First-principles data

intermetallic TaAg₃Zn₂ (space group P4/mmm) by PBEsol -> single-crystal elastic constant C33 147.9 GPa, single-crystal elastic constant C44 71.95 GPa, polarization-averaged intraband plasma energy 6.651 eV, Drude ħω_p (ab-plane component) 7.324 eV, bare c-axis plasma frequency ωp,c 5.040 eV, direction-averaged ρλ 9.477 10⁻¹⁶ Ω m²
Ga₂BN₂P (space group Imm2), -1% uniaxial strain along [001] by PET-MAD-S 1.6 (machine-learned potential) -> κl,avg (300 K) 81.34 W/m·K, mean κ_lat of the monoisotopic crystal at T = 300 K 87.98 W/m·K
intermetallic ScAgGa₂ (space group P4/mmm) by PBEsol (remark: without LO-TO splitting) -> top zone-centre optical mode 247 1/cm
Ba₃Ca₃Bi₂SbH₃ (space group R32) by LDA -> volume 27.1 Å³/atom
vanadium oxide V₂O₅ (space group C2/m) by PBEsol -> volume 14.1 Å³/atom; vs measured: volume 12.42 Å³/atom (diffraction)
intermetallic Ta₂WNb₃ (space group Amm2) by PET-MAD-S 1.6 (machine-learned potential) -> volume 17.8 Å³/atom
ZrO2 (space group P42/nmc), -1% biaxial strain in the (100) plane by r²SCAN -> strain energy 2.392 meV per atom, half-trace of the in-plane stress tensor (compression negative) -3.110 GPa
platinum sulfide Pt₃S₂ (space group R32) by HSE06 -> wavenumber of the lowest-lying optical phonon at the Brillouin zone centre (negative if imaginary) 98.75 1/cm
barium gallium germanide BaGa₂Ge₂ (space group I4/mmm) by PBEsol -> volume 22.7 Å³/atom
barium palladium oxide BaPdO₃ (space group P6₃/mmc) by LAK -> volume 15.3 Å³/atom
LiZnAsO₄ (space group I4̄), on the lattice of LiZnPO4 by r²SCAN -> computed direct band gap 4.191 eV
Te₄Sb₃AsSe₂ (space group Cm) by HSE06+D3(BJ) -> formation enthalpy -0.15 eV per atom
GaAl₅As₅Sb (space group P3m1) by LDA -> computed direct band gap 0.277 eV
rubidium calcium bromide RbCaBr₃ (space group Pm3̄m) by optB88-vdW -> wavenumber of the lowest-lying optical phonon at the Brillouin zone centre (negative if imaginary) 26.01 1/cm
cesium calcium phosphide CsCaP (space group P4/nmm), at 8 GPa by r2SCAN+D3(BJ)-ATM+SOC -> computed direct band gap 1.685 eV
Ag₂Ga₂S₃Te (space group C2), +0.75% biaxial strain in the (010) plane by PBEsol -> volume 23.0 Å³/atom
lead zinc telluride PbZn₃Te₄ (space group R3m) by r²SCAN -> formation enthalpy -0.46 eV per atom
cadmium zinc tin oxide CdZn₃SnO₆ (space group R3m) by PBEsol0+SOC -> computed direct band gap 2.109 eV
In₄N₃P (space group P3m1) by r2SCAN+SOC -> N(E) within ~0.2 eV of EF 0.086 states/eV per atom
YIr (space group P63/mmc) by HSE06 (remark: doubtful: it relaxed to a cell whose proportions differ from the given one's by over 8%; without LO-TO splitting) -> top zone-centre optical mode 196 1/cm
iridium ruthenium oxide IrRuO₄ (space group P4̄2₁m), 2 + 2 superlattice by LDA -> volume 10.2 Å³/atom
Hf2ZrSnS8 (space group C2/m) by HSE06 -> computed E_gap 0.71 eV
Mg₅S₄Se (space group I4/mmm) by r²SCAN -> computed E_gap 3.22 eV
CaSnO3 (space group R3c) by HSE06 -> volume 12.6 Å³/atom; vs measured: CaSnO3 (Pm-3m): volume 10.97 Å³/atom (diffraction)